With GLLB-SC, we obtain for GaInN2 in P3m1 an electron band mass of 0.08 m_e. Calculations on N2 Ti1 W1 in #166 with DFT (PBE) yield a cell length a of 3.007 Å, a length of lattice vector c of 15.20 Å, a volumetric mass density of 10.88 g/cm^3, a ⟨d<sub>NN</sub>⟩ of 2.132 Å, a minimum distance from N to its nearest neighbors of 2.116 Å and a longest N bond length in the first coordination shell of 2.183 Å. Calculations on PrCrGe3 in P63/mmc with DFT (PBE) yield a cell length a of 6.179 Å and a length of lattice vector c of 5.748 Å. Experimentally, it has a = 6.142, c = 5.704 Å (single crystal, 295 K, single-crystal X-ray diffraction). With SevenNet-0 (machine-learned potential), we obtain for ordered EuTe<sub>0.5</sub>Se<sub>0.5</sub> in #166 a Hill shear modulus of 20.49 GPa, an E<sub>VRH</sub> of 51.54 GPa, a C<sub>11</sub> of 58.50 GPa, a C<sub>12</sub> of 18.40 GPa, a C<sub>13</sub> of 26.90 GPa and a C<sub>33</sub> of 58.78 GPa. Calculations on C1 Hf1 Si1 Ta1 in #123 with MACE-MPA-0 (machine-learned potential) (remark: without LO-TO splitting) yield an ω<sub>max</sub>(Γ) of 426 cm⁻¹. Calculations on ordered In<sub>0.5</sub>Ga<sub>0.5</sub>Te in #140 (at 4 GPa, starting from the I4/mcm structure) with DFT-LDA yield a theoretical band gap E<sub>g</sub> of 0.00 eV. With DFT (PBE), we obtain for ordered ZnS<sub>0.6</sub>Se<sub>0.4</sub> in #160 (-2% axial strain in the [1-100] direction) an average Poisson strain of 0.574 %. Calculations on cubic SrTiO3 in Pm-3m (-3% biaxial strain in the (111) plane, other dimensions held) with PET-OMAD-S (machine-learned potential) yield a lowest ω<sub>opt</sub>(Γ) (< 0 if imaginary) of 104.8 cm⁻¹. Calculations on ordered GaP<sub>0.5</sub>Sb<sub>0.5</sub> in #160 (+0.5% isotropic strain within the (0001) plane) with DFT (PBE) yield a V/N of 25.5 Å^3/atom. Calculations on Cd1 Pb1 S2 in #166 with DFT (PBEsol) yield a theoretical minimum direct band gap of 1.047 eV. Calculations on S6 Sn3 Te2 Zr1 in #8 ((001) in-plane biaxial strain of +3.6%, no out-of-plane cell relaxation) with DFT (PBE) (remark: doubtful) yield a strain energy of 10.30 meV/atom. Calculations on AuAgZn2 in Fm-3m with DFT (PBEsol) yield a density of states within about 0.2 eV of the Fermi energy of 0.235 states/eV per atom and a mean Fermi speed of 14.30 10⁵ m/s.